Formula  Symmetry  observed  Theory  Remark  Result
Tl₂CdSnSe₄  I4̄2m  band gap 1.39 eV (optical)  HSE06, corrected for spin-orbit coupling  -  calculated band gap 1.07 eV
magnesium monoxide (MgO)  Fm3̄m  shear modulus 132 GPa (periclase, 298 K, polycrystalline average), Young's modulus 315 GPa (ceramic, 293 K), Poisson's ratio 0.18 (298 K), C11 286 GPa (single crystal, 298 K, adiabatic), C12 96.4 GPa (rock salt, single crystal, 300 K, rectangular parallelepiped resonance)  r2SCAN+D4  -  isotropic shear modulus 138 GPa; isotropic Young's modulus 326 GPa; isotropic Poisson's ratio 0.179; elastic constant C11 319 GPa; elastic constant C12 94.2 GPa; elastic constant C13 94.2 GPa
Pd₂In₃  P3̄m1  a = 4.52, c = 5.49 Å (D5_13)  PBE+D3  -  lattice constant a 4.553 Å; lattice constant c 5.535 Å
V₂GeC MAX phase  -  -  LDA  without LO-TO splitting  top optical phonon 713 cm⁻¹